Simulation summary

We ran r2SCAN on monoclinic LiCu2TaSeS3 (space group C2) and found that its formation energy per atom is -0.91 eV per atom.
When TaCoRu (space group P63/mmc) is calculated with MACE-MPA-0 (machine-learned potential), the formation energy per atom is -0.31 eV per atom.
We ran r2SCAN+D3(BJ)-ATM on monoclinic Mg2Cd2TeSe3 (space group Pm) (remark: doubtful: it includes the strain energy of another functional's geometry) and found that its formation energy per atom is -1.01 eV per atom.
We ran HSE06 on tetragonal CsAg2OCl (space group P4/mmm) (remark: doubtful: it includes the strain energy of another functional's geometry) and found that its formation energy per atom is -0.66 eV per atom.
We ran PBEsol on CoPt3 (space group I4/mmm) and found that its formation energy per atom is -0.04 eV per atom.
When MgCd2ZnSe4 (space group P-42m) is calculated with PBEsol, the formation energy per atom is -0.74 eV per atom.
When trigonal InScN2 (space group P-3m1) is calculated with HSE06 (remark: doubtful: it includes the strain energy of another functional's geometry), the formation energy per atom is -0.88 eV per atom.
We ran r2SCAN on Pd2Pt13 (space group P-1) and found that its formation energy per atom is -0.01 eV per atom.
When tetragonal Rh2ZnAuBi8 (space group I4/mmm) is calculated with HSE06, the formation energy per atom is -0.15 eV per atom.
When hexagonal Hf2ZrMo3N6 (space group P-62m) is calculated with HSE06 (remark: doubtful: it includes the strain energy of another functional's geometry), the formation energy per atom is -0.97 eV per atom.
When monoclinic Sn5Se7 (space group C2/m) is calculated with PBEsol, the formation energy per atom is -0.38 eV per atom.
When BaPtO3 (space group P6322) is calculated with r2SCAN, the formation energy per atom is -1.69 eV per atom.
We ran PET-MAD-S 1.6 (machine-learned potential) on orthorhombic Mg6RhPt5 (space group Cmmm) and found that its formation energy per atom is -0.86 eV per atom.
We ran PBEsol on orthorhombic CaGa (space group Pnma) and found that its formation energy per atom is -0.47 eV per atom.
When tetragonal Sr4Hg5La (space group P4/mmm) is calculated with r2SCAN, the formation energy per atom is -0.59 eV per atom.
When trigonal Mg2HgCdSe4 (space group P3) is calculated with PBEsol, the formation energy per atom is -0.79 eV per atom.
We ran HSE06 on triclinic CuHgGe2P3As (space group P1) (remark: doubtful: it includes the strain energy of another functional's geometry) and found that its formation energy per atom is 0.01 eV per atom.
When trigonal Y2S2Te (space group P-3m1) is calculated with PET-OMat-S (machine-learned potential), the formation energy per atom is -1.87 eV per atom.
We ran HSE06 on rhombohedral Cd2Zn5S4Se3 (space group R3m) and found that its formation energy per atom is -0.84 eV per atom.
When tetragonal Hf5Mn4Ru (space group P4/mmm) is calculated with N12, the formation energy per atom is -0.35 eV per atom.
When monoclinic Cu4Hf2Se5S (space group Pm) is calculated with PET-OMat-S (machine-learned potential), the formation energy per atom is -0.74 eV per atom.
We ran LDA on orthorhombic Cu2ZnSnS4 (space group Ama2) and found that its formation energy per atom is -0.46 eV per atom. Measurements on Cu2ZnSnS4 (I-4) find a formation enthalpy of -468 kJ/mol (at 298 K, by reaction calorimetry from simple sulphides).
When monoclinic Li3CrH6 (space group C2/m) is calculated with HSE06, the formation energy per atom is -0.30 eV per atom.
When trigonal Li3AcAs2 (space group P-3m1) is calculated with PBEsol, the formation energy per atom is -0.99 eV per atom.
When tetragonal In2Sc3Ga2As7 (space group I4mm) is calculated with MACE-MPA-0 (machine-learned potential), the formation energy per atom is -0.54 eV per atom.
We ran PET-OMat-S (machine-learned potential) on orthorhombic V2Pd2GeSi (space group Pmc21) and found that its formation energy per atom is -0.42 eV per atom.
When rhombohedral HfZrCSi (space group R3m) is calculated with SevenNet-l3i5 (machine-learned potential), the formation energy per atom is -0.83 eV per atom.
When trigonal MnIr3Al2 (space group P-3m1) is calculated with LDA, the formation energy per atom is -0.60 eV per atom.
We ran PBEsol on trigonal Li2SnP2 (space group P-3m1) and found that its formation energy per atom is -0.32 eV per atom.
We ran PBEsol on monoclinic La4SnSbTe2 (space group P2/m) and found that its formation energy per atom is -1.34 eV per atom.
When Hf3Pt4Ge4 (space group Immm) is calculated with PBEsol, the formation energy per atom is -0.76 eV per atom.
We ran r2SCAN on tetragonal Ga5P2AsSb2 (space group I-4m2) and found that its formation energy per atom is -0.33 eV per atom.